First-principles data

LuRb3Br6 (R-3c) by r2SCAN+rVV10 -> volume per atom 37.3 Å3/atom
Mo7Nb3La3S23 (C2/m) by r2SCAN+rVV10 -> volume per atom 19.2 Å3/atom
TlAsO2 (Cc) by HSE06+D3 -> volume per atom 18.2 Å3/atom
CuKTe (P63/mmc) by HSE06 -> volume per atom 29.3 Å3/atom [experiment: volume = 28.57 Å³/atom (diffraction)]
Sc2CF2 MXene by PBE -> volume per atom 13.9 Å3/atom
Sn6Mn6Y (P6/mmm) by r2SCAN -> volume per atom 19.7 Å3/atom
Fe2Sr2O5 (C2/c) by r2SCAN+rVV10 -> volume per atom 12.9 Å3/atom [experiment: Fe2Sr2O5 (Ima2): volume = 13.57 Å³/atom (diffraction)]
H6ONa2F6 (C2/m) by r2SCAN+rVV10 -> volume per atom 10.2 Å3/atom